Simulation summary

DFT-r2SCAN run on Co2SeS3 (#19) finished: bulk modulus B = 109 GPa
r2SCAN+rVV10 run on Hg4Zn3BeSe8 (P2221) finished: bulk modulus B = 62 GPa
r2SCAN+rVV10 run on AlAsO4 (P21/c) finished: bulk modulus B = 240 GPa [experimental value: AlAsO4 (low-quartz type, P3121): bulk modulus = 36 GPa (single crystal, single-crystal X-ray diffraction in diamond-anvil cell)]
r2SCAN+rVV10 run on W2PbSrO8 (#82) finished: bulk modulus B = 79 GPa
r2SCAN+rVV10 run on BiInNb4 (#107) finished: bulk modulus B = 104 GPa
DFT-r2SCAN run on MAB phase AlMn2B2 (#65) finished: bulk modulus B = 138 GPa
DFT-r2SCAN run on Hg7MoAs7P6 (#146) finished: bulk modulus B = 19 GPa
r2SCAN+rVV10 run on SrEr2Se4 (Pnma) finished: bulk modulus B = 60 GPa
r2SCAN+rVV10 run on gudmundite (FeSbS) finished: bulk modulus B = 134 GPa
DFT-PBEsol run on YCaO2 (#123) finished: bulk modulus B = 143 GPa
DFT-PBEsol run on Ti4MgC3N2 (#166) finished: bulk modulus B = 243 GPa
r2SCAN+rVV10 run on HgMgBa2P2F2 (#115) finished: bulk modulus B = 56 GPa
r2SCAN+rVV10 run on HgBe2Te3 (Cc) finished: bulk modulus B = 54 GPa
r2SCAN+rVV10 run on CsSe3S3 (P-1) finished: bulk modulus B = 12 GPa
r2SCAN+rVV10 run on Ru2MgCa3Si2 (#129) finished: bulk modulus B = 46 GPa
DFT-r2SCAN run on CuRh4MnBa4 (#10) finished: bulk modulus B = 19 GPa